Calculated properties

## CaMgTl2 (space group Fm-3m)
PBEsol, at 300 K with vibrations results
atomic volume at room temperature with phonon contributions (PBEsol): 25.93 Å³ per atom

## NaGeP (space group R3m, #160)
r²SCAN results
crystallographic density D_x: 3.22 g/cm³

## BaCo2Ta8Se8 (space group P42/m)
GGA-PBEsol results
E_form: -0.7 eV per atom

## Ga3Po2Br5 (space group P1)
HSE results
calculated energy gap: 2.2 eV

## ThPdIn (space group P-62m, #189)
r²SCAN results
mean atomic volume: 23 Å³ per atom

## GdRh3B2 (space group P6/mmm)
r²SCAN results
magnetic moment: 1.2 μ_B/atom
experiment: saturation moment per atom = 1.283 μB

## CaThH4 (space group P4/mmm)
r²SCAN results
crystallographic density D_x: 5.75 g/cm³
energy above the convex hull of competing phases: -2 meV atom⁻¹
crystal binding energy relative to isolated atoms: 3.51 eV per atom
N(E_F): 0.24 per eV per atom

## Hg₃(SCN)₂ (space group C2/m, #12)
r2SCAN+D4 results
frequency of the lowest-lying optic mode at the zone centre: 18 cm^-1
maximum phonon frequency ω_max at Γ (with NAC): 2154 cm^-1